Compound, Symmetry, Theory, Calculated band gap [eV], experiment
GaCl₂F, Immm, HSE06, 5.2, -
LuGa₃, P6₃/mmc, r2SCAN, 0.0, "LuGa3 (Pm-3m): band gap 0 eV (a metal, no gap)"